formula & space group & case & theory & remark & top optical phonon [cm-1] & lab value \\
\hline
PdF3 & R-3c & - & PBEsol & without LO-TO splitting & 528 & - \\
SnGeSe4 & C2/m & -0.75% biaxial strain in the (100) plane & optB88-vdW & without LO-TO splitting & 245 & - \\
Zr$_{2}$ZnN & R$\bar{3}$m, no. 166 & - & PBEsol & without LO-TO splitting & 526 & - \\
Heusler GaMnCo$_{2}$ & Fm$\bar{3}$m, no. 225 & - & HSE12 & doubtful; without LO-TO splitting & 250 & GaMnCo2 (Fm-3m): highest zone-centre phonon 260 cm⁻¹ (film, room-temperature infrared reflectance and transmittance) \\
silica & C222$_{1}$, no. 20 & - & r2SCAN & without LO-TO splitting & 1259 & SiO2 (P42/mnm): highest zone-centre phonon 966.2 cm⁻¹ (Raman) \\
Y4ZnGa3 & P4/mmm & - & PBEsol & without LO-TO splitting & 215 & - \\
ZrTaRu2 & P4/mmm & - & rev-vdW-DF2 & without LO-TO splitting & 207 & - \\
In$_{4}$AsBi$_{3}$ & R3m, no. 160 & - & r2SCAN & without LO-TO splitting & 195 & - \\